## DyCuAl in P-62m
r2SCAN meta-GGA results
remark: metallic, and in good metals electrons carry most of the heat
electronic thermal conductivity LσT at room temperature (Wiedemann–Franz): 20 W/mK
bulk-to-shear modulus ratio: 2.03
longitudinal wave velocity: 4.47 km s⁻¹
shear sound velocity: 2.44 km s⁻¹
Debye-averaged speed of sound: 2.72 km s⁻¹
characteristic Debye temperature Θ: 304 K
minimum lattice thermal conductivity κ<sub>min</sub>: 0.74 W/mK

## (CS2)(S12) in R-3m
r²SCAN+rVV10 results
volume per atom: 25.4 Å³ per atom
experimental value: volume 25.30 Å³/atom (diffraction)

## AgFeBr<sub>4</sub> in P-42c
r²SCAN+U+rVV10 results
enthalpy of formation: -0.55 eV/atom

## Li<sub>8</sub>NbO<sub>6</sub> in P-1
r2SCAN meta-GGA results
paramagnetic Curie temperature θ<sub>p</sub>: -14 K

## Ca<sub>2</sub>GaGeP in P2<sub>1</sub>/m
r²SCAN+rVV10 results
enthalpy of formation: -0.85 eV/atom

## AuNpN in P4/nmm
r2SCAN meta-GGA results
EFG V<sub>zz</sub> (N): 1.09 ×10²¹ V/m²
EFG asymmetry parameter η at the N site: 0.00
N NQCC (absolute value): 0.539 MHz
highest ν<sub>NQR</sub>(N): 0.404 MHz

## Sc4HfZr in C2/c
r2SCAN meta-GGA results
shear modulus μ: 37.4 GPa
Young's modulus: 94.7 GPa
ν: 0.27
density: 5.15 g/cm3
bulk modulus (K): 67.3 GPa
universal anisotropy factor A<sub>U</sub>: 0.23

## Ba4Nb2O9 in P63/m
r2SCAN meta-GGA results
calculated volume deformation potential of the minimum direct band gap: -0.98 eV
bulk modulus (K): 79.9 GPa

## Sc4Mg3Au in P4/mmm
r2SCAN meta-GGA results
unscreened Drude plasma frequency ħω_p: 3.55 eV
lowest principal unscreened plasma frequency: 3.16 eV
ħω of the lowest plasmon: 12.02 eV
Q<sub>LSP</sub> (−ε′/ε″) at 633 nm: 0.19
α<sub>s</sub> (opaque sample): 43 %
luminous transmittance of a 10 nm thick film: 31 %

## YRhIr<sub>2</sub>B in P4/mmm
r2SCAN meta-GGA results
D(E<sub>F</sub>): 0.58 per eV per atom

## C<sub>12</sub>H<sub>6</sub>O<sub>4</sub>S<sub>2</sub> in P2<sub>1</sub>/c
r²SCAN+rVV10 results
occupation n_2p per C atom: 2.5
centroid of the occupied C 2p PDOS (E<sub>VBM</sub> = 0): -5.75 eV
occupation n_1s per H atom: 0.6
centroid of the occupied H 1s PDOS (E<sub>VBM</sub> = 0): -7.24 eV
occupation n_2p per O atom: 4.1
centroid of the occupied O 2p PDOS (E<sub>VBM</sub> = 0): -6.09 eV

## Y<sub>3</sub>Ni<sub>4</sub>B<sub>4</sub>C<sub>3</sub> in I4/mmm
r2SCAN meta-GGA results
interband ε<sub>2</sub> at 3 eV: 11
interband ε<sub>2</sub> at 5 eV: 5.6

## NiSCl in Pmmn
HSE06 hybrid DFT results
largest unsigned sphere-projected magnetic moment among nickel sites: 0.83 μB

## Y<sub>2</sub>CuAu<sub>4</sub>Al<sub>3</sub> in P-4m2
r2SCAN meta-GGA results
Y 4d contribution to N(E<sub>F</sub>) in states per eV per Y atom: 1.06
Cu 3d contribution to N(E<sub>F</sub>) in states per eV per Cu atom: 0.15
Au 5d contribution to N(E<sub>F</sub>) in states per eV per Au atom: 0.10
Al 3p contribution to N(E<sub>F</sub>) in states per eV per Al atom: 0.55

## Fe<sub>2</sub>RuPt<sub>9</sub> in P4/mmm
r2SCAN meta-GGA results
N(E<sub>F</sub>) including spin-orbit coupling: 0.76 per eV per atom
cohesive energy per atom with spin-orbit coupling (SOC): 5.31 eV/atom

## Zr<sub>3</sub>RuN in Cmcm
r2SCAN meta-GGA results
NN Zr–N separation: 2.29 angstrom
NN Zr–Ru separation: 2.72 angstrom